DFT results

compound; symmetry; system; method; result; experimental value
Sc2InGa2N5; R-3m, rhombohedral; -; PET-MAD-S 1.6 (machine-learned potential); formation energy -0.93 eV/atom; -
wurtzite AlAs; -; (0001) biaxial strain, ε = +2%; GW (G0W0@PBE); theoretical smallest direct gap 2.018 eV; unstrained AlAs (zincblende, F-43m): smallest direct gap 3.02 eV (300 K, earlier measurement quoted from literature)